Calculated properties

[PET-OMat-S+D3(BJ) (machine-learned potential)] potassium indium telluride (KInTe2) (space group I4/mcm, no. 140): mean atomic volume = 34 Å^3/atom [lab value: volume 33.78 Å³/atom (296 K, diffraction)]
[r²SCAN] L10 CuNi: mean atomic volume = 11 Å^3/atom